| compound | symmetry | system | experiment | theory | remark | result |
|---|---|---|---|---|---|---|
| Al7P2As3Sb2 | R3m | +3% biaxial strain in the (10-10) plane | - | PBEsol | without LO-TO splitting | maximum zone-center phonon frequency (no LO-TO splitting) 406 1/cm |
| ZrCo2Ge2 | I4/mmm | - | - | optB88-vdW | doubtful: it includes the strain energy of another functional's geometry | ΔH_f -0.48 eV per atom |
| Ca4TaNbAs6 | C2 | - | - | r2SCAN | - | density of states within about 0.4 eV of the Fermi energy 0.156 states/eV per atom |
| ordered Na0.5Li1.5Se | P-4m2 | - | - | HSE06 | - | electron band mass 0.29 mₑ |
| NbHfSe4 | P2/m | - | - | HSE06+D3(BJ) | - | mean atomic volume 21.5 Å3/atom |
| ordered Ba0.5Sr0.5AlGaO4 | P-3 | +1% (0001) biaxial strain | - | HSE06+BSE | - | RI at 589 nm (incl. excitons) 1.857 |
| Co2ZnMg2O5 | Imm2 | - | - | PBEsol+U | - | net magnetic moment μ 0.60 μB per atom |
| ordered AlAs0.5P0.5 | R3m | - | - | PBEsol | without LO-TO splitting | maximum zone-center phonon frequency (no LO-TO splitting) 439 1/cm |
| Zn3Hg3S5Se | P3m1 | - | - | PET-OMAD-S (machine-learned potential) | - | frequency of the lowest Γ-point optical mode (negative values denote imaginary frequencies) 21.36 1/cm; κ_l,avg (300 K) 1.688 W m⁻¹ K⁻¹; phonon thermal conductivity perpendicular to the c-axis at room temperature 2.018 W m⁻¹ K⁻¹; lattice thermal conductivity κ_L along c at room temperature 1.026 W m⁻¹ K⁻¹; mean κ_lat of the monoisotopic crystal at room temperature 1.714 W m⁻¹ K⁻¹ |
| Pb5CdSe6 | C2/m | - | - | r2SCAN | - | K_0 51 GPa |
| HfScSbO6 | P312 | - | - | SevenNet-0+D3(BJ) (machine-learned potential) | - | mean atomic volume 12.1 Å3/atom |
| MgPd2Zn | P4/mmm | - | - | PBEsol | - | mean atomic volume 14.6 Å3/atom |
| AlPbO3 | P-31m | +0.5% uniaxial strain along [11-20] | - | HSE12 | - | calculated band gap 1.80 eV |
| Cu2Pt | Fm-3m | - | - | HSE06 | - | mean atomic volume 16.1 Å3/atom |
| ordered Ba0.5Ca0.5Ga2O4 | Imm2 | under an applied pressure of 15 GPa | Ba0.5Ca0.5Ga2O4 (Imm2) at ambient pressure: volume = 14.01 Å³/atom (293 K, diffraction) | r2SCAN | - | mean atomic volume 12.3 Å3/atom |
| tetragonal GaAgS2 | - | +1.2% axial strain in the [110] direction | - | HSE06 | - | average strain perpendicular to the loading direction -0.418 % |
| B3Al2N3P2 | R3m | - | - | PBEsol | - | ΔH_f -0.44 eV per atom |
| ordered Ga0.8Al0.2As0.2Sb0.8 | R3m | - | - | AM05 | - | mean atomic volume 27.7 Å3/atom |
| SrCa3Cl4Br4 | Cm | - | - | r2SCAN | doubtful | hole effective mass m_h* harmonically averaged over directions 1.663 mₑ |
| RhPt2Al4 | R-3m | - | - | r2SCAN | - | mean atomic volume 15.1 Å3/atom |
| Ga3AlAsBi3 | Pmm2 | - | - | HSE06 | doubtful: it includes the strain energy of another functional's geometry | ΔH_f -0.13 eV per atom |
| ZnCu4Hf | F-43m | - | - | PBEsol+SOC | - | ΔH_f -0.17 eV per atom |
| NiRuMoW | Pmmm | - | - | HSE06 | - | ΔH_f 0.04 eV per atom |
| SnNiLuLi | F-43m | +2% (001) biaxial strain, out-of-plane dimension fixed | - | r2SCAN | - | E_strain 8.720 meV atom⁻¹; ⟨σ_∥⟩ (tension positive) 4.014 GPa |